DFT results

MgZn3O4 in P3m1, no. 156, (0001) biaxial strain, ε = -1.2% by DFT (PBE) => calculated smallest direct gap 1.130 eV; vs experimental value: Mg0.25Zn0.75O (alloy, wurtzite, P63mc): band gap 3.8 eV (film, 300 K, optical absorption)
MgZnO2 in Pmc21, no. 26 by HSEsol => calculated smallest direct gap 3.733 eV; vs experimental value: MgZnO2 (alloy, P63mc): band gap 4.5 eV (film)
R-phase BiFeO3, uniaxially strained by -1% along [0001] by PBE+U => calculated smallest direct gap 2.185 eV
WMo3Se8 in Pmm2, no. 25 by r2SCAN+rVV10 => calculated smallest direct gap 1.322 eV
AgCuO in Cmme, no. 67, uniaxially strained by +2% along [001] by GW (G0W0 from LDA) (remark: doubtful: the step to a band edge, which was taken from another method's bands, may not hold here) => calculated smallest direct gap 0.955 eV
La2Zr2O7 in Fd-3m, -2.4% uniaxial strain along [001], other dimensions held by HSE06@PBE => calculated smallest direct gap 5.569 eV
Zn2SSe in P3m1, no. 156, (0001) biaxial strain, ε = -1.5% by HSE06@PBE => calculated smallest direct gap 2.395 eV
cubic SrHfO3 in Pm-3m, at 3 GPa by PBE0@PBE => calculated smallest direct gap 6.562 eV; vs experimental value: SrHfO3 (Pnma): band gap 6.1 eV (film, spectroscopic ellipsometry)
SnPtS2Se2, nanosheet by HSE06 hybrid DFT => calculated smallest direct gap 1.956 eV
cubic perovskite AgTaO3 by GW (G0W0 from LDA) => calculated smallest direct gap 3.833 eV
orthorhombic perovskite BaPbO3 by GLLB-SC => calculated smallest direct gap 0.442 eV
AlSiGeTaO8 in I-4m2, no. 119, (001) biaxial strain, ε = +1% by HSE06@PBE => calculated smallest direct gap 5.907 eV
Li2SnF6 in P-31m, no. 162, uniaxially strained by +1% along [11-20] by HSE06 hybrid DFT => calculated smallest direct gap 7.346 eV
Ba2CaWS6 in I4/m, no. 87 by HSE06@PBE => calculated smallest direct gap 1.403 eV
Zn2STe in R3m, no. 160 by r2SCAN meta-GGA => calculated smallest direct gap 0.820 eV
Hg2ZnTe3 in C2, no. 5 by DFT (PBEsol) => calculated smallest direct gap 0.836 eV
HfSnSi2O8 in I-4m2, no. 119 by DFT-LDA => calculated smallest direct gap 2.476 eV
SiGe in P-3m1, no. 164 by GW (G0W0 from PBE) => calculated smallest direct gap 1.258 eV
GeSi9 in Cm, no. 8, uniaxially strained by -1% along [010] by GFN1-xTB (tight binding) => calculated smallest direct gap 0.759 eV
sinoite (Si2N2O), (001) biaxial strain, ε = -3% by HSE06@PBE => calculated smallest direct gap 7.020 eV
β-InSe by PBE+D3(BJ) => calculated smallest direct gap 0.367 eV; vs experimental value: band gap 1.34 eV (12 K, photoluminescence)
HfI4 in P2/c, no. 13 by HSEsol => calculated smallest direct gap 2.838 eV
Ga6AlP3As4 in R3m by DFT (PBE) => calculated smallest direct gap 0.986 eV
cubic perovskite PbZrO3 by HSE06@PBE => calculated smallest direct gap 3.480 eV